Q: What does r²SCAN give for monoclinic Co2Ga2S5 (C2)?
A: The D_calc is 3.83 g/cm³, the ΔE vs. competing phases is 13 meV per atom and the cohesive energy is 4.00 eV atom⁻¹.

Task: estimate the r²SCAN result for ScMnAl (Imma).
Answer: D_calc 3.99 g/cm³, ΔE vs. competing phases -1 meV per atom, cohesive energy 4.01 eV atom⁻¹ and N(E_F) 0.76 per eV per atom

Task: estimate the r²SCANh result for baddeleyite titania.
Answer: calculated electronic band gap 3.58 eV
Experiment gives TiO2 (anatase, I41/amd) a band gap of 3.2 eV (bulk).

Q: What does r²SCAN give for orthorhombic Mn2BeB2 (Cmcm)?
A: The D_calc is 5.45 g/cm³, the ΔE vs. competing phases is 179 meV per atom, the cohesive energy is 4.75 eV atom⁻¹ and the N(E_F) is 0.33 per eV per atom.

Q: What does r²SCANh give for ZnBe2O3 (Cc)?
A: The formation energy is -2.49 eV atom⁻¹.

Task: estimate the the learned potential PET-OMat, at its own relaxed structure and not DFT's result for orthorhombic NdRu2Ga5 (Immm).
Answer: volume of the structure optimised with an ML potential alone 18.37 Å3/atom, MLIP formation energy of the MLIP-relaxed structure -0.377 eV atom⁻¹ and MLIP E_hull (MLIP-relaxed structure) 111 meV per atom

Task: estimate the PBE result for CrSiS3 (R-3).
Answer: mean atomic volume 22.0 Å3/atom

Task: estimate the HSE06 result for Ba2GaTaO6 (Fm-3m).
Answer: calculated direct band gap 5.52 eV

Task: estimate the r²SCAN result for orthorhombic Li2NiGeO4 (Imma).
Answer: mean atomic volume 8.6 Å3/atom

Q: What does r²SCAN give for enargite-type copper selenophosphate?
A: The net magnetic moment μ is 0.00 Bohr magnetons per atom.

Q: What does HSE06 give for trigonal AgScSe2 (P-3m1)?
A: The calculated direct band gap is 2.26 eV, the D_calc is 5.88 g/cm³ and the ΔE vs. competing phases is 7 meV per atom.
In the lab, AgScSe2 (orthorhombic, AgErSe2 type, P212121) shows a density of 5.33 g/cm³ (X-ray density).

Task: estimate the r²SCAN result for tetragonal Ni2FeAl (I4/mmm).
Answer: maximum local moment m_max 3.08 Bohr magnetons, net magnetization 1.00 T, magnitude of the spin polarization at the Fermi level 68 % and energy advantage of parallel spin alignment over the best alternative arrangement 15 meV per magnetic atom

Q: What does HSE06 give for triclinic NaVWO6 (P-1)?
A: The calculated electronic band gap is 4.52 eV.

Q: What does r²SCAN+rVV10 give for cubic CsBaBi (F-43m)?
A: The bulk modulus B is 17 GPa.

Task: estimate the r²SCANh result for Sr2HfZrO6 (Fm-3m).
Answer: calculated electronic band gap 4.97 eV

Task: estimate the r²SCAN+U result for cubic Rb2CrF6 (Fm-3m) (remark: the magnetic order is undecided).
Answer: maximum local moment m_max 1.63 Bohr magnetons, net magnetization 0.15 T and energy advantage of parallel spin alignment over the best alternative arrangement 0.0 meV per magnetic atom

Task: estimate the r²SCAN result for gamma-manganese(III) oxyhydroxide (P2_1/c).
Answer: D_calc 4.32 g/cm³, ΔE vs. competing phases -25 meV per atom and cohesive energy 4.52 eV atom⁻¹
In experiments on MnO(OH) (P21/c), the density is 4.3 g/cm³ (manganite (γ)).

Q: What does r²SCAN+U+rVV10 give for cubic tungsten trifluoride (Pm-3m)?
A: The energy advantage of parallel spin alignment over the best alternative arrangement is -114 meV per magnetic atom.

Task: estimate the PBE result for cubic Ti3InO (Pm-3m).
Answer: D_calc 6.11 g/cm³, ΔE vs. competing phases 32 meV per atom, cohesive energy 5.37 eV atom⁻¹ and N(E_F) 1.15 per eV per atom

Task: estimate the r²SCAN result for cubic Fe3Rh4Sb5 (P-43m).
Answer: net magnetic moment μ 0.99 Bohr magnetons per atom

Q: What does PBE give for Cs2Be3S4 (C222)?
A: The D_calc is 3.56 g/cm³, the ΔE vs. competing phases is 33 meV per atom and the cohesive energy is 3.83 eV atom⁻¹.

Q: What does r²SCAN give for orthorhombic potassium ferrite (Pna2_1)?
A: The mean atomic volume is 15.9 Å3/atom.
In the lab, KFeO2 (Pbca) shows a volume of 15.55 Å³/atom (diffraction).

Q: What does PBE give for cubic barium hexafluorogermanate (Fm-3m)?
A: The formation energy is -3.05 eV atom⁻¹.

Q: What does r²SCAN give for orthorhombic GdMn2B6 (Immm)?
A: The calculated electronic band gap is 0.00 eV.

Task: estimate the PBE result for monoclinic Al2V4O13 (C2/m).
Answer: formation energy -2.50 eV atom⁻¹

Task: estimate the PBE result for tetragonal manganese tetrafluoride (I4_1md).
Answer: formation energy -2.25 eV atom⁻¹
In the lab, MnF4 (phase not stated) shows a formation enthalpy of -1108 kJ/mol (298 K).

Q: What does PBEsol give for Ti5SiAs2 (I4/mcm)?
A: The mean atomic volume is 15.0 Å3/atom.

Task: estimate the PBE result for orthorhombic Tl5Nb2S4Cl9 (Immm).
Answer: formation energy -1.06 eV atom⁻¹

Q: What does DD-RSH-CAM with spin-orbit coupling give for Pb3Zn3WO6(PO4)2 (P321)?
A: The calculated electronic band gap is 5.67 eV.

Task: estimate the r²SCAN+U result for monoclinic Cs3FeO3 (C2/m).
Answer: maximum local moment m_max 3.68 Bohr magnetons, net magnetization 0.00 T and energy advantage of parallel spin alignment over the best alternative arrangement -37.5 meV per magnetic atom

Q: What does r²SCAN give for BaMg2N2 (P-3m1)?
A: The formation energy is -0.75 eV atom⁻¹.

Q: What does r²SCAN give for monoclinic lanthanum sulfide bromide (P2_1/c)?
A: The mean atomic volume is 30.1 Å3/atom.